With DFT-PBEsol, we obtain for orthorhombic PdPtGeSi [No. 31] (remark: doubtful: it includes the strain energy of another functional's geometry) an energy of formation of -0.59 eV/atom. Calculations on Si2CGe [P-4m2] (-2% biaxial strain in the (001) plane) with DFT-PBE yield a strain normal to the (001) plane of 1.542 %. Calculations on SnPbSi2Ge4 [I-4] (-2% biaxial strain in the (001) plane) with PET-OMat-S (machine-learned potential) yield a volume of 25.6 Å³/atom. Calculations on an ultrathin sheet of GeBi₂STe₃ with DFT-PBE (remark: doubtful) yield an ionization energy of 5.40 eV. Calculations on orthorhombic Al₄PAs₂Sb [No. 38] with vdW-DF2 yield a hole mass (harmonic mean over directions) of 0.208 m_e. Calculations on full-Heusler LiPd₂Ge with DFT-PBEsol yield a density of states within about 0.2 eV of the Fermi level of 0.446 states/eV per atom and a mean Fermi velocity of 7.154 10⁵ m/s. Calculations on monoclinic VTaC₂ [No. 10] with DFT-PBE yield a density of 10.41 g/cm³, a mean distance to the nearest neighbour of 2.117 Å, a lattice constant a of 5.319 Å, a lattice constant b of 3.064 Å, a lattice constant c of 7.512 Å and a β of the conventional cell of 90.24 °. With DFT-PBEsol, we obtain for TaRu2Ag [Fm-3m] (at 15 GPa) a volume of 14.3 Å³/atom. With PBE+U, we obtain for Gd6Ti2B5 [R-3m] a volume of 21.9 Å³/atom. With CHGNet 0.3.0 (machine-learned potential), we obtain for trigonal Hg₂Zn₂SeSTe₂ [No. 156] (+3% axial strain along [0001] at fixed cross-section) an energy relative to the unstrained cell of 4.528 meV/atom and a uniaxial stress, positive in tension of 1.592 GPa. Calculations on monoclinic Ge₂SeTe [No. 11] (+3.6% shear deformation between [010] and [100]) with HSE06@PBE yield a calculated band gap of 0.48 eV. Calculations on RePBr [P-6m2] with DFT (r2SCAN) yield a density of states within about 0.2 eV of the Fermi level of 0.817 states/eV per atom. With DFT-PBE, we obtain for monoclinic zinc pyroarsenate [No. 12] (+0.5% (100) biaxial strain) a longest distance from O to its first shell of neighbours of 1.746 Å and a strain normal to the (100) plane of -0.522 %. Calculations on monoclinic Ga₃AlN₂AsP [No. 8] (-0.75% (010) biaxial strain) with DFT (LDA) (remark: doubtful) yield a density of states within about 0.2 eV of the Fermi level of 0.086 states/eV per atom. Calculations on Ga2AlPAs2 [I-4m2] with r2SCAN+D3(BJ) yield a hole mass (harmonic mean over directions) of 0.210 m_e. With DFT-PBEsol, we obtain for tetragonal Ag₅FCl₄ [No. 139] (+2% (100) biaxial strain) an energy relative to the unstrained cell of 2.352 meV/atom and a mean in-plane stress, positive in tension of 0.963 GPa. Calculations on monoclinic CoAgCu₄ [No. 8] with PET-OMat-S (machine-learned potential) yield a bulk modulus of 133 GPa. Calculations on orthorhombic ScBa₂TaO₆ [No. 25] with DFT (r2SCAN) yield a volume of 14.1 Å³/atom. With DFT-PBE, we obtain for hexagonal SiGe₃ [No. 186] a volume of 22.8 Å³/atom. With DFT-PBEsol, we obtain for monoclinic RbMg₄ScAs₄ [No. 10] (+1% (001) biaxial strain) a longest distance from Rb to its first shell of neighbours of 3.724 Å and a strain normal to the (001) plane of -0.664 %. With DFT-PBEsol, we obtain for Ge3Si3N8 [Pm] (-1% biaxial strain in the (001) plane) a volume of 11.5 Å³/atom. Calculations on NbTi3C4 [Pmmm] with AM05 yield a calculated band gap of 0.00 eV. With SCAN, we obtain for GaAlN2 [P4/mmm] (+1.6% biaxial strain in the (001) plane) a calculated smallest direct gap of 2.281 eV. With hybrid DFT (HSE06), we obtain for monoclinic HfSSe [No. 11] (ε_[001] = -1.6%, uniaxial) a calculated band gap of 1.14 eV. Calculations on tetragonal CaVS₃ [No. 99] (AFM, alternating (001) planes) with DFT-PBE yield a calculated band gap of 0.00 eV. With GW (G0W0@PBE), we obtain for 2H-WSe2 [P63/mmc] (+1% biaxial strain in the (0001) plane) (remark: doubtful) a calculated band gap of 1.16 eV. As measured, WSe2 (P63/mmc) has a band gap of 1.2 eV (n-type). Calculations on rhombohedral magnesium bromide [No. 166] (in the MgCl₂ lattice) with r2SCAN+rVV10 yield a calculated smallest direct gap of 5.682 eV. In experiments on unstrained MgBr2 (P-3m1), the band gap is 8.2 eV. Calculations on tetragonal CsRbAg₂F₆ [No. 97] with DFT (LDA) (remark: doubtful) yield a volume of 15.7 Å³/atom. Calculations on hexagonal La₅Pb₃ [No. 193] with DFT (r2SCAN) yield an energy of formation of -0.76 eV/atom. Experimentally, it has a formation enthalpy of -577 kJ/mol (300 K, direct isoperibol calorimetry). Calculations on rhombohedral ZrSi₃CGe₃ [No. 160] with DFT-PBE yield a volume of 19.0 Å³/atom. Calculations on alpha-quartz silicon dioxide (+2% (0001) biaxial strain) with PET-OMat-S+D3(BJ) (machine-learned potential) yield a volume of 13.1 Å³/atom. When unstrained SiO2 (P3121) is measured, the volume is 12.56 Å³/atom (diffraction). Calculations on Ni4GeSi [C2/m] with DFT-PBE yield an energy of formation of -0.39 eV/atom.